DFT results

Q: What does MACE-MPA-0 (machine-learned potential) give for CdZn6O7 [Imm2]?
A: The atomic volume is 13.0 Å³ per atom.

Q: What does DFT-PBE give for cubic CaSeO4 [No. 216]?
A: The atomic volume is 17.5 Å³ per atom.

Task: estimate the MACE-MPA-0 (machine-learned potential) result for cubic AuInGa4Se8 [No. 216].
Answer: atomic volume 23.9 Å³ per atom

Task: estimate the PBE+D3 result for B1 SiC.
Answer: atomic volume 8.2 Å³ per atom
Measurements on SiC (R3m) find a volume of 10.33 Å³/atom (diffraction).

Q: What does SevenNet-0 (machine-learned potential) give for trigonal Co2NiSn6 [No. 164]?
A: The atomic volume is 20.4 Å³ per atom.

Q: What does PBE+D4 give for zinc-blende CuCl (+1% strain applied along the [001] axis)?
A: The atomic volume is 19.4 Å³ per atom.
When unstrained CuCl (F-43m) is measured, the volume is 19.90 Å³/atom (diffraction).

Q: What does AM05 give for hexagonal Ni3CuBi2 [No. 187]?
A: The atomic volume is 15.6 Å³ per atom.

Task: estimate the DFT-PBEsol result for MgO [Fm-3m] (at 10 GPa).
Answer: atomic volume 8.8 Å³ per atom
In experiments on MgO (Fm-3m) at ambient pressure, the volume is 9.33 Å³/atom (diffraction).